Calculated properties

Within optB86b-vdW, Cl$_{2}$N$_{2}$Pb$_{2}$Si (space group C2/m) (under 6 GPa pressure) is found to have a calculated band gap of 2.2 eV.
Within rev-vdW-DF2, tin lead oxide (Sn$_{7}$PbO$_{8}$) (space group Cm) is found to have a density of 6.686 g/cc, an avg. NN distance r$_{NN}$ of 2.165 Å, an a of 5.124 Å, a length of lattice vector b of 4.665 Å, a c lattice constant of 24.23 Å and a conventional unit cell angle β of 90.75 °.
HfSiO$_{4}$ (hafnium silicate) (space group Cmmm) (under 4.5 GPa pressure) was studied in PBEsol (remark: without LO-TO splitting), where its highest Γ-point phonon frequency equals 874 cm^-1. In the lab, HfSiO4 (I41/amd) at ambient pressure shows a highest zone-centre phonon of 1022 cm⁻¹ (powder, Raman spectroscopy).
Within WC, a nanosheet of WTe$_{2}$ (tungsten ditelluride) (ε = +3% along the shortest lattice translation, zero transverse strain) is found to have a directionally averaged hole effective mass (harmonic mean) of 0.397 m_0.
Within PBE, cadmium iron telluride (CdFeTe$_{2}$) (space group P$\bar{4}$m2) (+1% (001) biaxial strain) (remark: doubtful) is found to have a DOS near E$_{F}$ (about ±0.4 eV) of 0.692 states/eV per atom.
bismuth aluminum oxide (BiAlO$_{3}$) (space group R3m) (under 2.5 GPa pressure) was studied in PBEsol, where its directionally averaged hole effective mass (harmonic mean) equals 1.394 m_0.
GeS$_{2}$Se$_{6}$Sn$_{3}$ (space group P$\bar{3}$m1) was studied in PET-OMAD-S+D3(BJ) (machine-learned potential), where its heat of formation equals -0.4 eV/atom.
Within PBEsol, lanthanum gallium aluminum antimonide (LaGaAl$_{2}$Sb$_{4}$) (space group Cm) is found to have a calculated band gap of 0.0 eV.
platinum palladium silicide (Pt$_{5}$Pd$_{3}$Si$_{8}$) (space group Pm) (under 4.5 GPa pressure) was studied in PET-OMAD-S (machine-learned potential), where its atomic volume equals 14 Å3/atom.
Within PBEsol, ordered CdSe$_{0.2}$Te$_{0.8}$ (space group I4/mmm) (under 1 GPa pressure) is found to have a calculated band gap of 0.0 eV. Experimentally, CdSe0.2Te0.8 (alloy, F-43m) at ambient pressure has a band gap of 1.43 eV (photoluminescence).
Within GFN1-xTB (tight binding), CGe$_{5}$Si$_{6}$ (space group P3m1) (-1.5% (0001) biaxial strain) is found to have a calculated band gap of 0.0 eV.
wurtzite MgO (space group P63mc) was studied in GW (G₀W₀@LDA), where its calculated band gap equals 6.0 eV. Experiment gives MgO (rock-salt, Fm-3m) a band gap of 7.8 eV (approximate).